DFT results

| Crystal | Symmetry | System | Functional | Remark | Volume [Å³/atom] | experiment |
|---|---|---|---|---|---|---|
| intermetallic V2Ir3Cd | #123 | - | r²SCAN | - | 15 | - |
| intermetallic Ta2TiWCo8 | #115 | 6 GPa | r²SCAN | - | 12 | - |
| strontium tin niobium oxide (SrSnNb2O6) | #160 | 4 GPa | SevenNet-l3i5 (machine-learned potential) | - | 14 | - |
| Mg2Ge | Pnma | +1.6% biaxial strain in the (001) plane | CHGNet 0.3.0 (machine-learned potential) | - | 21 | - |
| PbSnO3 | Fd-3m | at 4 GPa | HISS | - | 14 | PbSnO3 (Fd-3m) at ambient pressure: volume 15.39 Å³/atom (diffraction) |
| gold chromium telluride (AuCrTe2) | #8 | - | MACE-MPA-0 (machine-learned potential) | not the ground state | 27 | - |
| Ti4ReCo | Cmmm | - | MACE-MPA-0 (machine-learned potential) | - | 15 | - |
| intermetallic ZrFe2Sn | #225 | - | MS-B86bl | - | 15 | - |
| intermetallic TaCr2Ga | #123 | - | PET-OMat-S (machine-learned potential) | - | 14 | - |
| C10H22MnN4O16P4 | #2 | 7.5 GPa | r2SCAN+rVV10 | - | 8 | C10H22MnN4O16P4 (P-1) at ambient pressure: volume 9.59 Å³/atom (291 K, diffraction) |
| strontium iron copper oxide (Sr2FeCuO4) | #12 | 1.5 GPa | r²SCAN | - | 15 | - |
| ZnTi2Te4 | C2/m | - | PET-OMat-S (machine-learned potential) | - | 25 | - |
| niobium hafnium oxide (Nb3HfO8) | #47 | under uniaxial strain of -2% in the [100] direction | PBEsol | - | 12 | - |
| In4N2PSb | #160 | - | r2SCAN+rVV10 | - | 22 | - |
| intermetallic NiCu2Sn4 | #12 | - | HSE12 | - | 19 | - |
| tantalum niobium nitride (TaNbN2) | #164 | - | PBEsol | - | 11 | - |
| Sn6PdSe2 | P-62m | - | PET-OMat-S (machine-learned potential) | - | 26 | - |
| intermetallic Mg5MnPt6 | #71 | - | PBEsol | not the ground state | 15 | - |
| tin magnesium sulfide (SnMgS2) | #122 | - | PBEsol | - | 27 | - |
| CdAg2C2O6 | P-3 | - | rev-vdW-DF2 | - | 13 | - |
| Ba4Pd | Fdd2 | - | MACE-MPA-0 (machine-learned potential) | - | 55 | - |
| intermetallic Cr4InGa | #129 | - | PET-OMat-S (machine-learned potential) | - | 14 | - |
| silver selenide (AgSe) | #87 | - | r²SCAN | - | 25 | - |
| nickel silver copper oxide (NiAg2CuO4) | #10 | - | r²SCAN | - | 11 | - |